HSE06+D3(BJ) predicts that C$_8$H$_9$NSe [P$\bar{1}$] (at a pressure of 1.5 GPa) has a calculated E$_g$ (direct) of 2.802 eV.
HSE12s predicts that a sheet of ordered SnSe$_{0.75}$Te$_{0.25}$ (strained +2.25% along both in-plane axes) has a calculated E$_g$ (direct) of 1.595 eV and a directionally averaged hole effective mass (harmonic mean) of 0.268 m_0.
hybrid DFT (HSE06) predicts that 36H-SiC (strained +4.5% in shear between [0001] and [11$\bar{2}$0]) has a calculated E$_g$ (direct) of 3.775 eV, an energy relative to the unstrained structure of 11.24 meV/atom and a stress in shear of 7.764 GPa. Experiment gives unstrained SiC (cubic, F-43m) a smallest direct gap of 6.0 eV (300 K).
HSE06+D3 predicts that AuS$_2$Cl [C222$_1$] (-1% strain applied along the [100] axis) has a calculated E$_g$ (direct) of 1.883 eV, a median energy of optical excitations of 3.245 eV, an energy relative to the unstrained structure of 0.882 meV/atom and an applied uniaxial stress (σ > 0 for tension) of -1.071 GPa.
GW (G0W0 from r²SCAN) gives ordered Ge$_{0.25}$Si$_{0.75}$O$_2$ [Cmmm] a calculated E$_g$ (direct) of 7.038 eV.
evGW0@r²SCAN predicts that Hf$_2$Ca$_2$S$_3$O$_3$ [Fmm2] has a calculated E$_g$ (direct) of 3.356 eV.
DFT (PBEsol) predicts that LaLuO3 [P3m1] (-1.6% biaxial strain in the (11-20) plane) has a calculated E$_g$ (direct) of 4.345 eV. Measurements on LaLuO3 (Pnma) find an optical gap of 5.6 eV (at an unstated temperature, on a single crystal).
GLLB-SC gives Ta3N5 [Cmcm] (+3% uniaxial strain along [001]) a calculated E$_g$ (direct) of 2.816 eV.
LC-ωPBE predicts that AlLaP$_2$O$_6$ [R$\bar{3}$m] (at a pressure of 15 GPa) has a calculated E$_g$ (direct) of 9.826 eV.
hybrid DFT (HSE06) gives ordered In$_{0.75}$Ga$_{0.25}$TaO$_4$ [C2] a calculated E$_g$ (direct) of 5.448 eV.
hybrid DFT (HSE06) gives KBa2BiO5 [Immm] (-0.5% biaxial strain in the (010) plane) a calculated E$_g$ (direct) of 3.158 eV, an energy relative to the unstrained structure of 0.519 meV/atom and a direction-averaged in-plane stress σ$_{ip}$ (positive for tension) of -0.890 GPa.
HSE06+D3 predicts that Bi$_2$OS$_2$ [P4/nmm] (-2.25% equibiaxial strain in (001)) has a calculated E$_g$ (direct) of 1.340 eV, an energy relative to the unstrained structure of 14.55 meV/atom and a direction-averaged in-plane stress σ$_{ip}$ (positive for tension) of -4.722 GPa. In experiments on unstrained Bi2OS2 (tetragonal layered, CeOBiS2 type, P4/nmm), the band gap is 0.99 eV (powder, diffuse reflectance).
hybrid DFT (HSE06) gives Si$_2$CN$_4$ [Aea2] a calculated E$_g$ (direct) of 5.864 eV and a directionally averaged hole effective mass (harmonic mean) of 1.873 m_0.
r²SCAN+D3(BJ)-ATM gives ordered RbTe$_{0.5}$Se$_{0.5}$S$_2$ [P1] (+2.4% strain applied along the [001] axis) a calculated E$_g$ (direct) of 1.484 eV.
hybrid DFT (HSE06) predicts that CrF$_6$ [R$\bar{3}$] (+1.5% (11$\bar{2}$0) biaxial strain, out-of-plane dimension fixed) has a calculated E$_g$ (direct) of 3.470 eV.
HSE06+D3(BJ) gives YLaH$_2$I$_4$ [C2/m] a calculated E$_g$ (direct) of 3.833 eV and a directionally averaged hole effective mass (harmonic mean) of 1.518 m_0.
GW (G0W0 from r²SCAN) predicts that LiN$_3$ [R$\bar{3}$m] (strained +1.12% in shear between [0001] and [1$\bar{1}$00]) has a calculated E$_g$ (direct) of 7.813 eV.
hybrid DFT (HSE06) gives TaLuSe$_4$ [P2/c] a calculated E$_g$ (direct) of 1.233 eV.
WC gives ZrBa$_6$O$_8$ [Fm$\bar{3}$m] (strained +2.25% in shear between [110] and [001]) a calculated E$_g$ (direct) of 2.587 eV.
B3LYP predicts that ordered Ti$_2$Ru$_3$BiSb$_{0.5}$As$_{0.5}$ [Cm] has a calculated E$_g$ (direct) of 1.258 eV.
GLLB-SC gives ZrAgCu$_2$LiSe$_4$ [P$\bar{4}$2m] (strained +3% in shear between [001] and [100]) a calculated E$_g$ (direct) of 2.775 eV.
DFT (r2SCAN) predicts that Ti$_2$Hg$_3$Rb$_2$S$_8$ [P$\bar{1}$] (keeping the Rb$_2$Hg$_3$Sn$_2$S$_8$ lattice) has a calculated E$_g$ (direct) of 2.290 eV.
PBE0 predicts that rock-salt GeTe (remark: doubtful) has a calculated E$_g$ (direct) of 1.070 eV.
r²SCANh gives Ge4Sn2SeTe5 [P3m1] a calculated E$_g$ (direct) of 0.651 eV.